{"compound": "cubic ordered PtAl0.25Ga0.75Ge", "space_group": "No. 215", "method": "GGA-PBEsol", "mean atomic volume [Å³ per atom]": 17.5}
{"compound": "orthorhombic ordered LiTa0.5Nb0.5O3", "space_group": "No. 44", "method": "r²SCAN", "remark": "without LO-TO splitting", "highest Γ-point phonon frequency [cm-1]": 970}
{"compound": "orthorhombic tin selenide", "space_group": "No. 42", "system": "P = 2 GPa", "method": "rVV10", "lattice parameter a [Å]": 6.023, "b [Å]": 12.48, "c-axis lattice parameter [Å]": 6.023, "density [g/cm³]": 5.802, "average nearest-neighbour interatomic distance [Å]": 2.774, "d_min(Se–first shell) [Å]": 2.774, "experiment": "SnSe (orthorhombic distorted rock salt, Pnma) at ambient pressure: density 6.18 g/cm³ (300 K)"}
{"compound": "cubic RaSnO3 (radium tin oxide)", "space_group": "No. 221", "method": "LDA", "Voigt-Reuss-Hill Poisson ratio ν_VRH": 0.241, "polycrystalline longitudinal sound velocity [km s⁻¹]": 5.697, "aggregate shear-wave velocity VS [km s⁻¹]": 3.328, "elastic-constant Debye temperature TD [K]": 453.6}
{"compound": "tetragonal MnCuSe2 (manganese copper selenide)", "space_group": "No. 115", "method": "rVV10+SOC", "net spin moment [Bohr magnetons per atom]": 1.00}
{"compound": "hexagonal TiBiSe2 (titanium bismuth selenide)", "space_group": "No. 187", "method": "TM", "net spin moment [Bohr magnetons per atom]": 0.15}
{"compound": "tetragonal intermetallic WPd4", "space_group": "No. 87", "method": "GGA-PBEsol", "single-crystal elastic constant C33 [GPa]": 334.2, "single-crystal elastic constant C44 [GPa]": 133.5, "orientationally averaged unscreened plasma frequency [eV]": 3.918, "basal-plane Drude plasma energy ħω_p [eV]": 3.778, "free-carrier plasma energy in the c direction [eV]": 4.184, "orientation-averaged ρλ product [10⁻¹⁶ Ω m²]": 11.43}
{"compound": "Ge9Si", "space_group": "I-4", "method": "MACE-MPA-0 (machine-learned potential)", "mean atomic volume [Å³ per atom]": 23.0}
{"compound": "MoSi2-type AlAu2", "space_group": "No. 139", "system": "(110)-plane biaxial strain: +2%", "method": "LDA", "density of electronic states g(E) within roughly 0.2 eV on either side of the Fermi level [states/eV per atom]": 0.224, "mean Fermi speed [10⁵ m/s]": 11.84, "mean in-plane normal stress in the tension-positive convention [GPa]": 2.988}
{"compound": "tetragonal intermetallic RhCu2Ga", "space_group": "No. 123", "method": "LDA", "density of electronic states g(E) within roughly 0.2 eV on either side of the Fermi level [states/eV per atom]": 0.217, "mean Fermi speed [10⁵ m/s]": 6.870}
{"compound": "rhombohedral TaInO2 (tantalum indium oxide)", "space_group": "No. 166", "method": "MACE-MPA-0 (machine-learned potential)", "polycrystalline shear modulus in the Voigt-Reuss-Hill approximation [GPa]": 42.86, "VRH Young's modulus [GPa]": 116.7, "single-crystal elastic constant C11 [GPa]": 204.1, "single-crystal elastic constant C12 [GPa]": 109.3, "single-crystal elastic constant C13 [GPa]": 93.68, "single-crystal elastic constant C33 [GPa]": 259.8}
{"compound": "hexagonal AlGeLa", "space_group": "No. 194", "method": "r²SCAN", "mean atomic volume [Å³ per atom]": 23.7, "experiment": "AlGeLa (I41md): volume 23.23 Å³/atom (diffraction)"}
{"compound": "BaCaAgBi", "space_group": "F-43m", "method": "GW (G₀W₀@HSE06)", "calculated band gap [eV]": 0.38}
{"compound": "tetragonal intermetallic TiTaAgAl5", "space_group": "No. 123", "method": "SevenNet-l3i5 (machine-learned potential)", "remark": "without LO-TO splitting", "highest Γ-point phonon frequency [cm-1]": 317}
{"compound": "monoclinic C2F4S2", "space_group": "No. 14", "method": "GW (G₀W₀@PBEsol)", "calculated smallest direct gap [eV]": 5.953}
{"compound": "rhombohedral Sb4Se3", "space_group": "No. 166", "system": "uniaxial strain ∥ [1-100]: +1%", "method": "LDA", "total energy per atom referenced to zero strain [meV atom⁻¹]": 0.513, "uniaxial stress (tension positive) [GPa]": 0.636}
{"compound": "monoclinic Mn3BiI3 (manganese bismuth iodide)", "space_group": "No. 6", "method": "r²SCAN", "remark": "not the ground state; doubtful: it relaxed to a cell whose proportions differ from the given one's by over 8%", "polycrystalline shear modulus in the Voigt-Reuss-Hill approximation [GPa]": 5.82, "VRH Young's modulus [GPa]": 15.33, "maximum local spin moment [μB]": 4.641, "Voigt-Reuss-Hill Poisson ratio ν_VRH": 0.316, "polycrystalline longitudinal sound velocity [km s⁻¹]": 2.170, "aggregate shear-wave velocity VS [km s⁻¹]": 1.125}
{"compound": "Cs2AuAs", "space_group": "Cmcm", "system": "at 6 GPa", "method": "rSCAN", "mean atomic volume [Å³ per atom]": 30.2}
{"compound": "rhombohedral ClCsHRb", "space_group": "No. 160", "system": "(0001)-plane biaxial strain: +0.8%", "method": "WC", "total energy per atom referenced to zero strain [meV atom⁻¹]": 0.096, "mean in-plane normal stress in the tension-positive convention [GPa]": 0.150}
{"compound": "Tl3VSe3S", "space_group": "R3m", "method": "HSE", "calculated band gap [eV]": 2.42}
{"compound": "rhombohedral GaPbS (gallium lead sulfide)", "space_group": "No. 166", "method": "optB88-vdW", "density of electronic states g(E) within roughly 0.2 eV on either side of the Fermi level [states/eV per atom]": 0.583}
{"compound": "Ti2ZnSn", "space_group": "P4/mmm", "method": "rMS-RPBEl", "ΔHf [eV atom⁻¹]": -0.23}
{"compound": "cubic platinum diantimonide", "space_group": "No. 225", "method": "HSE03", "mean atomic volume [Å³ per atom]": 23.8, "experiment": "PtSb2 (Pa-3): volume 22.28 Å³/atom (diffraction)"}
{"compound": "cubic Ba2TlTaO6 (barium thallium tantalum oxide)", "space_group": "No. 225", "system": "uniaxial strain ∥ [001]: +0.8%", "method": "r²SCAN", "mean atomic volume [Å³ per atom]": 15.0}